Within DFT (PBEsol), the trigonal EuIn2Bi2 (10-10) surface (#164) (13.9 Å thick film) is found to have a highest spin magnetic moment among all atomic sites of 6.852 Bohr magnetons. Within rev-vdW-DF2, monoclinic Co2NiCl5Br (#8) is found to have a highest spin magnetic moment among all atomic sites of 2.464 Bohr magnetons and a Ni3Cl5Br–Co3Cl5Br mixing energy (Cm endmembers as reference) of 1.796 meV/atom. Within DFT (PBEsol), a substitutional Ca impurity at the La site (Ca_La) in rhombohedral Sr2LaRuO6 (#148) (1/4 substitution) (remark: not the ground state) is found to have a highest spin magnetic moment among all atomic sites of 1.377 Bohr magnetons. In experiments on Ba2CoO4 (monoclinic, P21/c), the ordered moment is 2.69 μB (single crystal, for Co, 5 K, single-crystal neutron diffraction). orthorhombic Ba2CoO4 (#62) was studied in LDA+U (remark: not the ground state), where its highest spin magnetic moment among all atomic sites equals 3.051 Bohr magnetons.